{"formula": "Ge2SiN4", "sg": "R3m", "case": "+0.75% biaxial strain in the (0001) plane", "xc": "DFT-PBE", "effective mass of electrons [m0]": 0.39}
{"formula": "LuCuO2", "sg": "R-3m", "case": "at 1.5 GPa", "xc": "mBJ", "effective mass of electrons [m0]": 0.77}
{"formula": "tin nitride", "sg": "P31c", "xc": "RPBE", "effective mass of electrons [m0]": 0.11}
{"formula": "La2YAl3O9", "sg": "P4/mmm", "case": "+0.75% biaxial strain in the (001) plane", "xc": "DFT-PBEsol", "effective mass of electrons [m0]": 0.51}
{"formula": "BaSc2Si2", "sg": "P4mm", "xc": "DFT-PBE", "remark": "doubtful", "effective mass of electrons [m0]": 2.43}
{"formula": "W4SSe7", "sg": "Pm", "xc": "PBE+D3(BJ)", "remark": "doubtful", "effective mass of electrons [m0]": 0.47}
{"formula": "Li2TiGeO5", "sg": "P4/nmm", "xc": "DFT (LDA)", "effective mass of electrons [m0]": 2.36}
{"formula": "Mo4SSe7", "sg": "P3m1", "case": "+2% biaxial strain in the (0001) plane", "xc": "r2SCAN+D3(BJ)", "effective mass of electrons [m0]": 0.62}
{"formula": "Y2Sc2AlInN6", "sg": "P2/m", "case": "-4.5% biaxial strain in the (001) plane", "xc": "DFT (LDA)", "remark": "doubtful: the gap is so narrow that the bands may be inverted", "effective mass of electrons [m0]": 0.33}
{"formula": "BiInS2Te", "sg": "Imm2", "xc": "DFT-PBEsol", "remark": "doubtful", "effective mass of electrons [m0]": 0.90}
{"formula": "scheelite lanthanum niobate", "case": "+4.5% shear strain between [110] and [001]", "xc": "DFT-PBE", "remark": "doubtful", "effective mass of electrons [m0]": 2.96}
{"formula": "InAlO3", "sg": "R32", "xc": "DFT-PBE", "effective mass of electrons [m0]": 0.26}
{"formula": "TiGeO4", "sg": "P-421m", "xc": "DFT-r2SCAN", "effective mass of electrons [m0]": 1.49}
{"formula": "Ba3W2O9", "sg": "R-3c", "case": "+1.5% shear strain between [1-100] and [0001]", "xc": "DFT (LDA)", "remark": "doubtful", "effective mass of electrons [m0]": 2.52}
{"formula": "Ga5AlP6", "sg": "P3m1", "case": "+1% uniaxial strain along [1-100], other dimensions held", "xc": "DFT (LDA)", "effective mass of electrons [m0]": 0.16}
{"formula": "NbMo2ReS8", "case": "two-dimensional crystal, +2% biaxial strain in its plane", "xc": "DFT-PBEsol", "remark": "doubtful", "effective mass of electrons [m0]": 0.55}
{"formula": "Pb2CaI6", "sg": "P3m1", "xc": "DFT (LDA)", "effective mass of electrons [m0]": 0.32}
{"formula": "beta-BiI", "sg": "C2/m", "case": "+0.5% uniaxial strain along [100]", "xc": "PBE+D3(BJ)", "effective mass of electrons [m0]": 0.16, "observed": "BiI (C2/m): electron mass = 0.15 m_e (2.6e+18 carriers per cm³, in the basal plane, Shubnikov-de Haas cyclotron mass)"}
{"formula": "Ce2TiO6", "sg": "P-3m1", "xc": "DFT-PBE", "effective mass of electrons [m0]": 3.70}
{"formula": "21R-silicon carbide", "case": "+0.8% biaxial strain in the (0001) plane", "xc": "GFN1-xTB (tight binding)", "effective mass of electrons [m0]": 0.57, "observed": "unstrained SiC (phase not stated): electron mass = 0.6 m_e"}
{"formula": "Li4AgBr5", "sg": "I4/mmm", "case": "at 2 GPa", "xc": "DFT-PBEsol", "effective mass of electrons [m0]": 0.38}
{"formula": "tetragonal copper(I) tetraiodomercurate(II)", "case": "+1.2% biaxial strain in the (100) plane", "xc": "DFT-r2SCAN", "effective mass of electrons [m0]": 0.24}
{"formula": "K2ClBr", "sg": "C2/m", "xc": "DFT-r2SCAN", "effective mass of electrons [m0]": 0.42}
{"formula": "cubic perovskite calcium stannate", "sg": "Pm-3m", "xc": "DFT-r2SCAN", "effective mass of electrons [m0]": 0.24}
{"formula": "GeZn3O4", "sg": "P3m1", "xc": "DFT-PBE", "effective mass of electrons [m0]": 0.24}
{"formula": "GeSi5N8", "sg": "I-4", "case": "-1.5% biaxial strain in the (001) plane", "xc": "GFN1-xTB (tight binding)", "effective mass of electrons [m0]": 1.12}
{"formula": "GeSi7", "sg": "Pmm2", "case": "+1.5% shear strain between [100] and [010]", "xc": "DFT (LDA)", "remark": "doubtful: the k-points may have missed a band edge, or a crossing of bands", "effective mass of electrons [m0]": 0.35}
{"formula": "In3P2As", "sg": "P63mc", "xc": "r2SCAN+rVV10", "effective mass of electrons [m0]": 0.07}
{"formula": "Cd2ZnTe3", "sg": "Cm", "case": "-0.5% uniaxial strain along [001]", "xc": "DFT-PBE", "effective mass of electrons [m0]": 0.06}
{"formula": "K2TaSbO6", "sg": "P4/mmm", "case": "+2% uniaxial strain along [110]", "xc": "DFT-PBEsol", "effective mass of electrons [m0]": 0.22}
{"formula": "Zn2CdWO6", "sg": "Imm2", "xc": "LAK", "effective mass of electrons [m0]": 0.44}
{"formula": "2H-tungsten disulfide", "sg": "P63/mmc", "case": "-1.5% biaxial strain in the (0001) plane", "xc": "GFN1-xTB (tight binding)", "effective mass of electrons [m0]": 0.73}